Computed values

r2SCAN predicts that Fe2Mn2Sr4O9 [I4mm] has a formation energy of -2.40 eV per atom. When GaCuKF6 (P21/c) is measured, the volume is 13.52 Å³/atom (diffraction). r2SCAN gives GaCuKF6 [P4/nmm] a volume of 13.7 Å³ per atom. Measurements on SnZnYb (P63mc) find a volume of 23.32 Å³/atom (diffraction). r2SCAN predicts that SnZnYb [P6_3mc] has a volume of 22.8 Å³ per atom. r2SCAN predicts that GaFeRbAs2 [I-4m2] has a density of 4.97 g/cm³, an energy above competing phases of 94 meV/atom, a cohesive energy of 3.16 eV/atom and a states at Fermi level of 0.19 per eV per atom. r2SCAN gives BeK2Te2 [Ibam] a density of 3.44 g/cm³ and a cohesive energy of 2.98 eV/atom. HSE06 predicts that W2LuNaO8 [C2/c] has a formation energy of -2.51 eV per atom. As measured, CdTe (ZnS type, F-43m) has a formation enthalpy of -24.33 kcal/mol (298 K). PBE gives CdTe [P4/nmm] a formation energy of -0.34 eV per atom. r2SCAN gives Cs2MgFeC6N6 [Fm-3m] a density of 2.98 g/cm³, an energy above competing phases of -28 meV/atom and a cohesive energy of 5.55 eV/atom. r²SCAN+D4 gives SBr5PO [P-1] a density of 3.29 g/cm³ and an energy above competing phases of 57 meV/atom. r2SCAN predicts that CrWN2 [Cmcm] has a bulk modulus of 272 GPa. G0W0 with the Bethe-Salpeter equation (from r²SCAN) predicts that MgKCl3 [P4/mbm] (remark: estimated for the indirect exciton, with the direct one at 7.53 eV) has a calculated optical gap by G0W0 and the Bethe-Salpeter equation of 7.24 eV. In the lab, PbS (Fm-3m) shows a cohesive energy of 574.2 kJ/mol (standard enthalpy of atomisation at 298 K). In the lab, PbS (cubic, Fm-3m) shows a density of 7.5 g/cm³. r²SCAN+rVV10 gives PbS [P4/nmm] a density of 7.68 g/cm³, an energy above competing phases of 139 meV/atom and a cohesive energy of 3.62 eV/atom.